With GGA-PBE, we obtain for CsCl-type YCu a bulk elastic modulus of 70 GPa. In the lab, it shows a bulk modulus of 70.1 GPa (single crystal, from measured single-crystal elastic constants).
Calculations on MgAgSb (F-43m) (at 6 GPa) with GGA-PBEsol yield a bulk elastic modulus of 95 GPa.
With GGA-PBEsol, we obtain for rhombohedral NaYS2 (R-3m) (at 0.5 GPa) a bulk elastic modulus of 51 GPa.
With GGA-PBEsol, we obtain for cubic Nb6SnSb (Pm-3) a bulk elastic modulus of 183 GPa.
Calculations on L10 PtZn (at 5 GPa) with GGA-PBEsol yield a bulk elastic modulus of 230 GPa.
With GGA-PBEsol, we obtain for tetragonal W3Nb2 (I4/mmm) a bulk elastic modulus of 261 GPa.
Calculations on chalcopyrite CdGeP2 with PET-OMAD-S (machine-learned potential) yield a bulk elastic modulus of 72 GPa.
With PET-OMAD-S (machine-learned potential), we obtain for tetragonal RuCoSi2 (P4/mmm) a bulk elastic modulus of 241 GPa.
With PET-OMat-S (machine-learned potential), we obtain for trigonal PdPtSn2 (P-3m1) a bulk elastic modulus of 108 GPa.
Calculations on tetragonal TiTaNb2N4 (P4mm) with GGA-PBEsol yield a bulk elastic modulus of 329 GPa.
With GGA-PBEsol, we obtain for hexagonal Mg7Zn (P-6m2) a bulk elastic modulus of 40 GPa.
Calculations on Hf2TaC3 (P-3m1) with GGA-PBEsol yield a bulk elastic modulus of 285 GPa.
Calculations on Sc4CuAu3 (Im-3m) with GGA-PBEsol yield a bulk elastic modulus of 114 GPa.
Calculations on delafossite InCuO2 with PET-OMAD-S (machine-learned potential) yield a bulk elastic modulus of 132 GPa.
With GGA-PBEsol, we obtain for Tl (P63/mmc) a bulk elastic modulus of 37 GPa. Experimentally, Tl (P63/mmc) has a bulk modulus of 35.92 GPa (hcp).
With LDA, we obtain for Heusler HfPd2In a bulk elastic modulus of 179 GPa.